DFT results

Crystal & Space group & System & measured & Theory & Remark & Result \\
\hline
orthorhombic Ba2CrS4 & Pnma, No. 62 & - & - & r2SCAN & - & formation energy per atom -1.77 eV per atom \\
MgO & Fm-3m & - & volume 9.35 Å³/atom (300 K, diffraction) & r2SCAN & - & cell volume per atom 9.3 A^3/atom \\
monoclinic CuO6SbTi2 & P21/c, No. 14 & - & - & r2SCAN+rVV10 & - & ρ 5.60 g/cc; decomposition energy ΔEd (compound minus competing phases) 75 meV atom⁻¹; cohesive energy 5.81 eV per atom; density of states at the Fermi level 0.22 per eV per atom \\
γ-copper(I) iodide & - & - & volume 29.08 Å³/atom (diffraction) & r2SCAN & - & cell volume per atom 27.2 A^3/atom \\
monoclinic GaOSc & P21/c, No. 14 & - & - & r2SCAN & - & cell volume per atom 14.2 A^3/atom \\
BaCaSi4 & Pnma & - & - & LAK & - & cell volume per atom 26.5 A^3/atom \\
trigonal MnO7RuS & P-3, No. 147 & - & - & HSE06+D3 & - & cell volume per atom 10.9 A^3/atom \\
tetragonal cuprous ferrite (CuFeO2) & P42/mmc, No. 131 & - & CuFeO2 (delafossite, R-3m): density 5.503 g/cm³ (calculated from lattice constants, X-ray cell) & r2SCAN+U & - & ρ 4.43 g/cc; decomposition energy ΔEd (compound minus competing phases) 121 meV atom⁻¹ \\
tetragonal Fe5Si3 & I4/mcm, No. 140 & double counting: fixed, bands: pbesol, kelvin: 300 & - & PBEsol+DMFT at 300 K with a fixed double counting & - & magnetic-ion character at the poorer band edge in DMFT, set to 0 if gapless or if a wide band determines the gap 0.00 % \\
α-quartz silica & P3221, No. 154 & - & volume 12.58 Å³/atom (298 K, diffraction) & r2SCAN & - & cell volume per atom 12.6 A^3/atom \\
monoclinic CsFe3O6Tl2 & P21, No. 4 & transition: Néel & - & HSE06 fit to orders & - & paramagnetic Curie temperature θp by energy-mapping analysis with HSE06 -1420 K \\
antiperovskite lithium oxybromide & - & - & - & r2SCAN & - & formation energy per atom -1.85 eV per atom \\
ScMo & P4/nmm & - & - & r2SCAN & - & ρ 5.99 g/cc; cohesive energy 4.81 eV per atom; density of states at the Fermi level 0.682 per eV per atom \\
YSc2Bi2Te & P63/mmc & - & - & r2SCAN & - & ρ 7.12 g/cc; decomposition energy ΔEd (compound minus competing phases) 20 meV atom⁻¹; cohesive energy 4.27 eV per atom; density of states at the Fermi level 0.51 per eV per atom \\
Sr2YSnN3 & P42/mcm & - & - & r2SCAN & - & cell volume per atom 19.6 A^3/atom \\
tetragonal In2PtSe5 & I-4m2, No. 119 & - & - & r2SCAN+rVV10 & - & cell volume per atom 25.5 A^3/atom \\
monoclinic GeSTe & P21/c, No. 14 & - & - & r2SCAN+rVV10 & - & formation energy per atom -0.21 eV per atom \\
cubic As8CdGa6Ge & F-43m, No. 216 & - & - & LDA & - & ρ 5.49 g/cc; decomposition energy ΔEd (compound minus competing phases) 42 meV atom⁻¹; density of states at the Fermi level 0.08 per eV per atom \\
monoclinic Li2N5Ti2V & C2/c, No. 15 & - & - & r2SCAN & - & cell volume per atom 10.8 A^3/atom \\
orthorhombic Cu3Ni3Te & Amm2, No. 38 & - & - & r2SCAN & the magnetic order is undecided & highest magnetic moment on any atom 0.53 μ_B; net magnetization 0.07 T; modulus of the electron spin polarization P(EF) 31 %; magnetic energy difference ΔE = E_other − EFM (lowest-energy other order) -1 meV per magnetic atom \\
Rh2Sn6Ge & P-3m1 & - & - & r2SCAN & - & formation energy per atom -0.21 eV per atom \\
trigonal AgFe2Ge & P-3, No. 147 & - & - & r2SCAN & - & ρ 8.61 g/cc; decomposition energy ΔEd (compound minus competing phases) 55 meV atom⁻¹; cohesive energy 4.02 eV per atom; density of states at the Fermi level 0.40 per eV per atom \\
CrFeB8 & P21/c & no spin & - & r2SCAN & - & cell volume per atom 7.2 A^3/atom \\
orthorhombic Ag4BaHf & Cmmm, No. 65 & - & - & r2SCAN & - & ρ 8.42 g/cc; decomposition energy ΔEd (compound minus competing phases) 99 meV atom⁻¹; cohesive energy 3.40 eV per atom; density of states at the Fermi level 0.51 per eV per atom \\
monoclinic NbS3Zr & Cm, No. 8 & - & - & r2SCAN+rVV10 & - & cell volume per atom 18.9 A^3/atom \\
monoclinic GaN3Y2 & C2/c, No. 15 & - & - & r2SCAN & - & total magnetic moment per atom 0.00 μB/atom \\
tetragonal O2Zn3 & P42/mcm, No. 132 & - & - & r2SCAN & - & ρ 3.72 g/cc; decomposition energy ΔEd (compound minus competing phases) 441 meV atom⁻¹; cohesive energy 2.89 eV per atom \\
monoclinic BiMn2O12Sr3Ti2 & Cc, No. 9 & - & - & r2SCAN & - & formation energy per atom -2.79 eV per atom \\
Nb3V2N6 & P63/mcm & - & - & PBEsol & - & total magnetic moment per atom 0.06 μB/atom \\
Be3As2 & I-42d & - & - & HSE06 & - & calculated E_gap 1.11 eV \\
hexagonal C2MoTi & P63/mmc, No. 194 & - & - & PBEsol & - & cell volume per atom 10.3 A^3/atom \\
MnCr5N3 & Cm & no spin & - & r2SCAN & - & calculated E_gap 0.00 eV \\